Crystal	Symmetry	System	experimental value	Method	Remark	Result
monoclinic Mg₅CdTe₆	C2	uniaxial [010] strain of +2%	-	PET-MAD-S 1.6 (machine-learned potential)	-	atomic volume 27.5 Å³/atom
IrPtNi2Si4	Pm	-1.2% biaxial strain in the (100) plane	-	RPBE	-	density of states N(E) averaged over approximately EF ± 0.2 eV 0.266 states/eV per atom
InBiSe₃	-	two-dimensional structure, in-plane εxx = εyy = +3%	-	DFT (PBEsol)	doubtful	valence band maximum below the vacuum level 5.90 eV
hexagonal MoNbSe₄	P6̄m2	-	-	optB88-vdW	-	atomic volume 22.3 Å³/atom
trigonal TiS₂ (titanium disulfide)	P3̄m1	-	-	vdW-DF-cx	-	density of states N(E) averaged over approximately EF ± 0.2 eV 0.168 states/eV per atom; mean carrier speed at the Fermi energy 3.130 10⁵ m/s
tetragonal ZrVC₂	P4/mmm	constrained to the HfZrC₂ lattice	-	r2SCAN meta-GGA	-	theoretical electronic band gap 0.00 eV
trigonal GaFeNaF₆	P321	-	-	PBE+U	-	atomic volume 12.8 Å³/atom
VWS₄	-	two-dimensional structure, in-plane εxx = εyy = +1.6%	-	r2SCAN meta-GGA	without LO-TO splitting	top zone-centre optical mode 408 cm⁻¹
cubic TiSi₂ (titanium disilicide)	Fm3̄m	-	TiSi2 (Fddd): density = 4.13 g/cm³ (pycnometry)	DFT (PBE)	-	density ρ 3.280 g/cm³; mean NN distance 2.576 Å; length of lattice vector a 5.950 Å; avg. NN distance at the Ti site (8 neighbors) 2.576 Å
hexagonal AlCu₂BC₂	P6̄m2	-	-	rev-vdW-DF2	doubtful: it includes the strain energy of another functional's geometry	formation energy from the elements 0.75 eV/atom
hexagonal close-packed iridium	-	-	Ir (Fm-3m): volume = 14.15 Å³/atom (diffraction)	MS2	-	atomic volume 14.0 Å³/atom
tetragonal Pb₄Pt	P4/nbm	-	a = 6.65, c = 5.97 Å (D1d)	DFT (PBEsol)	-	length of lattice vector a 6.724 Å; cell parameter along the c axis 5.896 Å; density ρ 12.76 g/cm³; mean NN distance 2.901 Å
tetragonal In₂Sc₅N₇	I4/mmm	under uniaxial strain of +1.5% in the [001] direction, other dimensions fixed	-	PET-OMat-S (machine-learned potential)	-	E_strained − E_unstrained 2.295 meV atom⁻¹; uniaxial stress (+ tensile, − compressive) 4.013 GPa
cinnabar-type cadmium telluride	-	constrained to the HgTe lattice	unstrained CdTe (F-43m): shear modulus = 14.2 GPa, Young's modulus = 37.3 GPa	DFT (PBEsol)	-	VRH shear modulus G 17.33 GPa; aggregate Young's modulus Y (VRH) 44.21 GPa; c11 49.38 GPa; c12 14.72 GPa; c13 28.01 GPa; c33 65.86 GPa
tetragonal HfTiO₄ (hafnium titanate)	P4̄m2	-	HfTiO4 (orthorhombic alpha-PbO2 type, disordered, Pbcn): formation enthalpy = -2034 kJ/mol, or -3.513 eV/atom (powder, 298 K, oxide-melt solution calorimetry with tabulated oxide enthalpies)	DFT (PBE)	doubtful: it includes the strain energy of another functional's geometry	formation energy from the elements -3.13 eV/atom
Cd3Zn2S3Se2	Cm	-	-	DFT (PBEsol)	-	formation energy from the elements -0.64 eV/atom